Simulation summary

ordered Si0.25Ge0.75C (P-43m) by DFT-PBEsol (remark: without LO-TO splitting) -> highest Γ-point phonon frequency 779 cm^-1
Sn3Pb4Se7 (R-3m), +2% biaxial strain in the (0001) plane by DFT (LDA) -> lattice strain perpendicular to the (0001) planes -2.232 %
ordered Mg0.5Zn0.5O (P3m1) by HSE06@PBE -> calculated min. direct gap 3.297 eV [experiment: Mg0.5Zn0.5O (alloy, P63mc): band gap = 4.5 eV (film)]
Ca4CI4 (I4/mmm) by DFT-PBEsol -> average volume per atom 28.4 Å3/atom
GaIn2Sb3 (P3m1), +1% biaxial strain in the (0001) plane by DFT-PBEsol -> lattice constant a 4.562 Å, c-axis length 11.01 Å, density ρ 5.560 g/cm^3, mean nearest-neighbour (NN) spacing 2.746 Å, distance from antimony to the closest atom in its first coordination shell 2.655 Å, longest Sb bond length in the first coordination shell 2.825 Å
AgNiCu2Al4 (Pmmm), +4.5% biaxial strain in the (001) plane by DFT-PBE -> average DOS within approximately ±0.2 eV of the Fermi level 0.256 states/eV per atom, avg. in-plane stress (+ = tension) 1.795 GPa
VHfSiGeTe8, atomically thin sheet by DFT-PBEsol (remark: doubtful) -> ionisation energy 4.37 eV
alpha-germanium(II) telluride, +2.4% uniaxial strain along [0001], other dimensions held by RPBE -> strain-induced change in total energy 0.732 meV atom⁻¹, uniaxial stress (tension positive) 0.478 GPa
Nb3Zr2C2N3 (R3m), at 12 GPa by DFT-PBEsol -> average DOS within approximately ±0.2 eV of the Fermi level 0.318 states/eV per atom
InSc2Y2N5 (R3m), -4.5% biaxial strain in the (11-20) plane by DFT (LDA) -> direction-averaged hole mass mh (harmonic mean) 0.744 m_e
PbAlPt (Imma) by DFT-PBE -> average volume per atom 20.2 Å3/atom
AlGaIn2S6 (P-6m2) by PBEsol+D3(BJ) -> direction-averaged hole mass mh (harmonic mean) 0.792 m_e
GaIn3Ag3Au (Amm2), -1% biaxial strain in the (010) plane by rSCAN -> average DOS within approximately ±0.2 eV of the Fermi level 0.316 states/eV per atom
CuAl2 (P-3m1) by DFT-PBEsol -> lattice constant a 2.842 Å, c-axis length 6.162 Å, density ρ 4.527 g/cm^3, mean nearest-neighbour (NN) spacing 2.545 Å [experiment: CuAl2 (θ, tetragonal, I4/mcm): density = 4.34 g/cm³]
Cu3AsSe2S2 (Cmm2) by PET-MAD-S 1.6 (machine-learned potential) (remark: without LO-TO splitting) -> highest Γ-point phonon frequency 344 cm^-1
defect chalcopyrite CdGa2Te4 (I-4), +3.6% biaxial strain in the (001) plane by DFT-PBEsol -> strain-induced change in total energy 7.934 meV atom⁻¹, avg. in-plane stress (+ = tension) 1.094 GPa